Simulation summary

| formula | symmetry | system | measured | functional | remark | result |
|---|---|---|---|---|---|---|
| Ga4Sb3Bi | Cc | - | - | PW91 | doubtful: it includes the strain energy of another functional's geometry | E − E(Pm ordering) 0.187 meV atom⁻¹ |
| zinc blende Sn₀.₅Ge₀.₅ | - | - | - | PET-MAD-S 1.6 (machine-learned potential) | - | bulk elastic modulus 49 GPa |
| intermetallic Fe₆PtPd | #123 | - | - | PBEsol | - | unit cell dimension a 3.670 Å; lattice parameter c 7.353 Å; density 10.67 g/cm³; ⟨dNN⟩ 2.595 Å; minimum first-shell coordination distance d_min of Pt 2.595 Å; longest Pt bond length in the first coordination shell 2.599 Å |
| Sb2S3 | - | sheet, -1.5% biaxial strain in its plane | - | PBEsol | - | ⟨dNN⟩ 2.512 Å; separation of the outermost nuclei along the surface normal 5.105 Å; minimum first-shell coordination distance d_min of Sb 2.442 Å; longest Sb bond length in the first coordination shell 2.885 Å |
| Ge3 Si11 | #44 | +1.5% uniaxial strain along [100] | - | PBE | - | mh* (harmonic average over directions) 0.198 m₀ |
| O5 Pb2 Te1 | #12 | - | - | r2SCAN | - | enthalpy of formation -1.18 eV per atom |
| InS (indium sulfide) | #194 | - | InS (Pnnm): volume = 23.29 Å³/atom (diffraction) | PET-MAD-S 1.6+D3(BJ) (machine-learned potential) | - | volume 26.3 Å3/atom |
| tetragonal PbTiO₃ | #99 | - | - | PBEsol0 | - | calculated minimum direct energy gap 4.199 eV |